How well do first-principles methods describe CuTiSn (P63mc)?

Lattice constant c. Calculations give 6.09 Å with DFT (r2SCAN), 6.067 Å with DFT-PBE and 5.97 Å with DFT-PBEsol. Experiment gives 6.017 Å (powder).

Lattice constant a. Calculations give 4.356 Å with DFT-PBEsol, 4.414 Å with DFT-PBE and 4.369 Å with DFT (r2SCAN). In the lab it is 4.397 Å (powder).